{"compound": "TaPt", "space_group": "P4/mmm", "method": "r2SCAN", "atomic volume [A^3/atom]": 16}
{"compound": "Sb3AsTe2", "space_group": "P-3m1", "method": "r²SCAN+rVV10", "atomic volume [A^3/atom]": 30}
{"compound": "Ba2ThTiO6", "space_group": "R-3", "method": "r2SCAN", "atomic volume [A^3/atom]": 15}
{"compound": "Ag2CuAsS4", "space_group": "I-42m", "method": "HSE06", "atomic volume [A^3/atom]": 21}
{"compound": "Zn4Te3Se", "space_group": "P-43m", "method": "r²SCAN+rVV10", "atomic volume [A^3/atom]": 27}
{"compound": "K2MgSn", "space_group": "Cmcm", "method": "r2SCAN", "atomic volume [A^3/atom]": 37}
{"compound": "Rb2Ga7Te", "space_group": "Cmce", "method": "r²SCAN+rVV10", "atomic volume [A^3/atom]": 28}
{"compound": "PbSnO3", "space_group": "R-3", "experiment": "PbSnO3 (Fd-3m): volume 15.39 Å³/atom (diffraction)", "method": "r2SCAN", "atomic volume [A^3/atom]": 17}
{"compound": "La4Nd2O9", "space_group": "P-3m1", "method": "r2SCAN", "atomic volume [A^3/atom]": 16}
{"compound": "ZnPd3O6", "space_group": "Cmmm", "method": "r2SCAN", "atomic volume [A^3/atom]": 11}
{"compound": "TaBO4", "space_group": "I41/a", "experiment": "TaBO4 (I41/amd): volume 8.82 Å³/atom (diffraction)", "method": "r2SCAN", "atomic volume [A^3/atom]": 8}
{"compound": "cubic Ag2O", "space_group": "Pn-3m", "experiment": "volume 17.50 Å³/atom (diffraction)", "method": "r2SCAN", "atomic volume [A^3/atom]": 18}
{"compound": "Mg4HfRh6As6", "space_group": "Im-3m", "method": "r2SCAN", "atomic volume [A^3/atom]": 16}
{"compound": "NaLiAc2O2Te2", "space_group": "P4/nmm", "method": "r²SCAN+rVV10", "atomic volume [A^3/atom]": 24}
{"compound": "SrTe2O7", "space_group": "P212121", "method": "r²SCANh", "atomic volume [A^3/atom]": 15}
{"compound": "Sr9O6N2", "space_group": "P-31m", "method": "HSE06", "atomic volume [A^3/atom]": 19}